Tl2CuTaSe4 (space group #70)
functional: r2SCAN+rVV10
magnetic moment: 0.0 μB per atom

BaPtIn4 (space group #63)
functional: r²SCAN
magnetic moment: 0.0 μB per atom

YAuO2 (space group #166)
functional: HSE06
magnetic moment: 0.0 μB per atom

PdHg (space group P63/mmc)
functional: r²SCAN
magnetic moment: 0.0 μB per atom

Cs2CuRhBr6 (space group Fm-3m)
functional: r2SCAN+rVV10
magnetic moment: 0.0 μB per atom

Li3BiO3 (space group #147)
functional: HSE06
magnetic moment: 0.0 μB per atom

Mn4As2S (space group #119)
functional: r²SCAN
magnetic moment: 0.0 μB per atom

MnThI6 (space group #162)
functional: r2SCAN+U+rVV10
magnetic moment: 0.0 μB per atom

BaF2 (space group #129)
functional: PBE0
magnetic moment: 0.0 μB per atom

Cs2LaBiS4 (space group #166)
functional: r2SCAN+rVV10
magnetic moment: 0.0 μB per atom

LaMnCoGe2 (space group I-4m2)
functional: r²SCAN
magnetic moment: 0.0 μB per atom

BeMn(OH)4 (space group #4)
functional: GGA-PBE
magnetic moment: 0.0 μB per atom

WS2 (space group P63/mmc)
functional: GGA-PBE
magnetic moment: 0.0 μB per atom

ZrMnP (space group #62)
functional: GGA-PBE
magnetic moment: 0.7 μB per atom
lab value: saturation moment per atom = 0.6333 μB (orthorhombic TiNiSi-type, single crystal, 50 K, magnetometry)

WMo3Si8 (space group C222)
functional: r²SCAN
magnetic moment: 0.0 μB per atom

Cs3TaTe4 (space group I-43m)
functional: GGA-PBE
magnetic moment: 0.0 μB per atom

AgBr2 (space group #166)
functional: HSEsol
magnetic moment: 0.0 μB per atom

Cr2TaO6 (space group #136)
functional: r²SCAN
magnetic moment: 0.6 μB per atom

CsFeO2 (space group #167)
functional: r2SCAN+U
magnetic moment: 0.0 μB per atom

CN2S2Cl2 (space group #63)
functional: r2SCAN+D4
magnetic moment: 0.0 μB per atom

MnCuAs (space group #62)
functional: r2SCAN+rVV10
magnetic moment: 0.0 μB per atom

MoRhP (space group P-62m)
functional: r²SCAN
magnetic moment: 0.0 μB per atom

Mn3O2F2 (space group C2/m)
functional: r2SCAN+U
remark: the magnetic order is undecided
magnetic moment: 0.7 μB per atom

RhBi3 (space group Im-3)
functional: GGA-PBE
magnetic moment: 0.0 μB per atom